{"formula": "CoInO3", "sg": "Pm-3m", "xc": "PBEsol", "E_f [eV atom⁻¹]": -0.92}
{"formula": "Co3Ru2Mo", "sg": "P3m1", "xc": "PBEsol", "E_f [eV atom⁻¹]": 0.17}
{"formula": "ordered Sn0.5Si0.25Ge0.25Se2", "sg": "Pmmm", "xc": "PBEsol", "E_f [eV atom⁻¹]": -0.05}
{"formula": "SiTeO4", "sg": "Cmmm", "xc": "MACE-MPA-0+D3(BJ) (machine-learned potential)", "E_f [eV atom⁻¹]": -1.80}
{"formula": "ordered GeS0.2Se0.4Te0.4", "sg": "Imm2", "xc": "revPBE", "E_f [eV atom⁻¹]": -0.19}
{"formula": "Sb2AlP3", "sg": "P3m1", "xc": "PBEsol", "E_f [eV atom⁻¹]": 0.06}
{"formula": "C1b MnAuSb", "xc": "PBE", "remark": "not the ground state", "E_f [eV atom⁻¹]": 0.04}
{"formula": "PbSnCS", "sg": "R3m", "xc": "LDA", "E_f [eV atom⁻¹]": 0.53}
{"formula": "ordered Mg0.5Hg0.5Te", "sg": "P3m1", "xc": "PBE", "E_f [eV atom⁻¹]": -0.51}
{"formula": "Al5InN5Sb", "sg": "P3m1", "xc": "optB88-vdW", "E_f [eV atom⁻¹]": -1.14}
{"formula": "Mn5Si3-type Nb5Si3", "xc": "WC", "remark": "doubtful: it includes the strain energy of another functional's geometry", "E_f [eV atom⁻¹]": -0.62, "experimental value": "Nb5Si3 (I4/mcm): formation enthalpy -0.6695 eV/atom (powder, 298 K, direct synthesis calorimetry)"}
{"formula": "ordered Ti0.5Hf0.5GeSi", "sg": "C2", "xc": "PBEsol", "E_f [eV atom⁻¹]": -0.55}
{"formula": "Li2CSe3", "sg": "P63/mcm", "xc": "r2SCAN", "E_f [eV atom⁻¹]": -0.40}
{"formula": "ordered W0.75Mo0.25Se2", "sg": "P-6m2", "xc": "rVV10", "E_f [eV atom⁻¹]": -0.49}
{"formula": "Ga4Sb3Bi", "sg": "Pmm2", "xc": "LDA", "E_f [eV atom⁻¹]": -0.11}
{"formula": "AlIn2Sb2As", "sg": "P3m1", "xc": "PBEsol", "E_f [eV atom⁻¹]": -0.13}
{"formula": "ordered Ga0.5Al0.5As", "sg": "F-43m", "xc": "LDA", "remark": "doubtful: it includes the strain energy of another functional's geometry", "E_f [eV atom⁻¹]": -0.39}
{"formula": "ordered Mg0.25Cd0.5Hg0.25S", "sg": "P1", "case": "P1 chemical order, 67% hetero-pairs", "xc": "r2SCAN", "remark": "doubtful: it includes the strain energy of another functional's geometry", "E_f [eV atom⁻¹]": -0.85}
{"formula": "HCoSe2", "sg": "Cmcm", "xc": "LDA", "E_f [eV atom⁻¹]": -0.19}
{"formula": "Ga2Co9Fe12B6", "sg": "Fm-3m", "xc": "PBE", "E_f [eV atom⁻¹]": -0.21}
{"formula": "In3NPAs", "sg": "P3m1", "xc": "LDA", "E_f [eV atom⁻¹]": -0.02}
{"formula": "BiTiO3", "sg": "R-3", "xc": "SevenNet-0+D3(BJ) (machine-learned potential)", "remark": "doubtful: it relaxed to a cell whose proportions differ from the given one's by over 8%", "E_f [eV atom⁻¹]": -2.15}
{"formula": "InB3N4", "sg": "Pmm2", "xc": "LDA", "remark": "doubtful: it includes the strain energy of another functional's geometry", "E_f [eV atom⁻¹]": -0.33}
{"formula": "FeRuSc2O6", "sg": "Pmm2", "xc": "PBE", "remark": "doubtful", "E_f [eV atom⁻¹]": -1.85}
{"formula": "Ni4GeSi3", "sg": "Pm", "xc": "PBEsol", "E_f [eV atom⁻¹]": -0.53}
{"formula": "hexagonal antiperovskite Ba3NBi", "xc": "MACE-MPA-0 (machine-learned potential)", "E_f [eV atom⁻¹]": -0.79}
{"formula": "InCsS3", "sg": "P21/c", "xc": "PET-OMat-S+D3(BJ) (machine-learned potential)", "E_f [eV atom⁻¹]": -0.83}
{"formula": "Ti5NbN6", "sg": "P-3m1", "xc": "r2SCAN", "E_f [eV atom⁻¹]": -1.84}
{"formula": "TaMnC", "sg": "I-4m2", "xc": "PBE", "remark": "not the ground state; doubtful: it includes the strain energy of another functional's geometry", "E_f [eV atom⁻¹]": -0.13}
{"formula": "ordered Sc0.25In0.75N", "sg": "Cm", "xc": "SevenNet-l3i5 (machine-learned potential)", "E_f [eV atom⁻¹]": -0.36}
{"formula": "InNaF4", "sg": "R-3m", "xc": "PBE", "E_f [eV atom⁻¹]": -2.58}
{"formula": "ZrTi2NbSi8", "sg": "Pmm2", "xc": "WC", "remark": "doubtful: it includes the strain energy of another functional's geometry", "E_f [eV atom⁻¹]": -0.61}